{"compound": "scheelite-type HfGeO4", "method": "DD-RSH-CAM with spin-orbit coupling", "theoretical E_gap [eV]": 7.56}
{"compound": "Br6 Se3 W1", "space_group": "P-1, No. 2", "method": "DFT-HSE06", "theoretical minimum vertical gap between the valence and conduction bands [eV]": 0.48}
{"compound": "Cl6 Na1 Ti2", "space_group": "C2/m, No. 12", "method": "r2SCAN+U+rVV10", "volume [A^3/atom]": 23.2}
{"compound": "B1 Li1 O4 Si1", "space_group": "I-4, No. 82", "method": "r2SCAN+rVV10", "shear elastic modulus [GPa]": 76.7, "Young modulus [GPa]": 185}
{"compound": "Mo1 O5 Se1", "space_group": "P21/c, No. 14", "method": "r2SCAN+U", "theoretical E_gap [eV]": 2.19}
{"compound": "Rh5 Si3 Sr1", "space_group": "Cmcm, No. 63", "method": "DFT-r2SCAN", "volume [A^3/atom]": 16.6}
{"compound": "ordered Hf0.5Ti0.5Ni3", "space_group": "P-6m2, No. 187", "method": "DFT-r2SCAN", "mass per unit volume [g/cm3]": 10.00, "E_hull (compound itself excluded from the hull) [meV/atom]": 28, "cohesive energy [eV atom⁻¹]": 5.32, "N(EF) [per eV per atom]": 0.28}
{"compound": "I3 Zr1", "space_group": "P-62c, No. 190", "method": "r2SCAN+D4", "mass per unit volume [g/cm3]": 5.17, "E_hull (compound itself excluded from the hull) [meV/atom]": 50, "observed": "I3 Zr1 (phase not stated): density = 5.18 g/cm³"}
{"compound": "KAgO2", "space_group": "Imma", "method": "r2SCAN+rVV10", "shear elastic modulus [GPa]": 29, "Young modulus [GPa]": 78}
{"compound": "As1 Mg1 Na1", "space_group": "P4/nmm, No. 129", "method": "HSEsol", "magnetization M [μB/atom]": 0.00}
{"compound": "KV2F6", "space_group": "Ima2", "method": "r2SCAN+rVV10", "formation energy from the elements [eV atom⁻¹]": -3.22}
{"compound": "Y2Pt2Pb", "space_group": "P4/mbm", "method": "DFT-PBE", "mass per unit volume [g/cm3]": 11.25, "cohesive energy [eV atom⁻¹]": 5.52, "N(EF) [per eV per atom]": 0.50}
{"compound": "Ag1 Bi1 S2", "space_group": "P63/mmc, No. 194", "method": "DFT-HSE06", "theoretical E_gap [eV]": 1.28, "observed": "Ag1 Bi1 S2 (cubic distorted rocksalt, Fm-3m): optical gap = 0.9 eV (bulk)"}
{"compound": "Be1 Mn1 O4 Si1", "space_group": "I-4, No. 82", "method": "r2SCAN+U", "theoretical minimum vertical gap between the valence and conduction bands [eV]": 4.37}
{"compound": "Ba3 O7 Si2", "space_group": "R3m, No. 160", "method": "DFT-HSE06", "formation energy from the elements [eV atom⁻¹]": -2.98}
{"compound": "S4 Sc2 Zn1", "space_group": "Fd-3m, No. 227", "method": "r2SCAN+rVV10", "mass per unit volume [g/cm3]": 3.30, "E_hull (compound itself excluded from the hull) [meV/atom]": 2, "cohesive energy [eV atom⁻¹]": 5.06}
{"compound": "NaNbSe2", "space_group": "P63/mmc", "method": "HSEsol", "formation energy from the elements [eV atom⁻¹]": -1.20}
{"compound": "Ba1 Fe2 O4", "space_group": "Ama2, No. 40", "system": "transition: Néel", "method": "r2SCAN+U fit to orders, mean field", "mean-field T_N from exchange constants fitted to magnetic orderings [K]": 1312}
{"compound": "N4 S1 U5", "space_group": "R-3m, No. 166", "method": "DFT-r2SCAN", "formation energy from the elements [eV atom⁻¹]": -1.53}
{"compound": "Be1 H4 Mg1", "space_group": "I41/amd, No. 141", "method": "DFT-r2SCAN", "E_hull (compound itself excluded from the hull) [meV/atom]": 6}
{"compound": "Co2 Hf1 Mn1", "space_group": "Fm-3m, No. 225", "method": "DFT-r2SCAN", "shear elastic modulus [GPa]": 81.9, "Young modulus [GPa]": 211}
{"compound": "Ca1 Pt1 Sb1", "space_group": "Pnma, No. 62", "method": "DFT-r2SCAN", "shear elastic modulus [GPa]": 40, "Young modulus [GPa]": 104}
{"compound": "β-Nb2N", "space_group": "P-31m", "method": "DFT-r2SCAN", "mass per unit volume [g/cm3]": 8.21, "E_hull (compound itself excluded from the hull) [meV/atom]": -149, "cohesive energy [eV atom⁻¹]": 6.94, "N(EF) [per eV per atom]": 0.37, "observed": "Nb2N (hexagonal close-packed, P63/mmc): density = 8.08 g/cm³ (pycnometry)"}
{"compound": "Nb1 O3 Rb1", "space_group": "I4/mmm, No. 139", "method": "DFT-r2SCAN", "volume [A^3/atom]": 34.2, "observed": "Nb1 O3 Rb1 (P-1): volume = 17.24 Å³/atom (diffraction)"}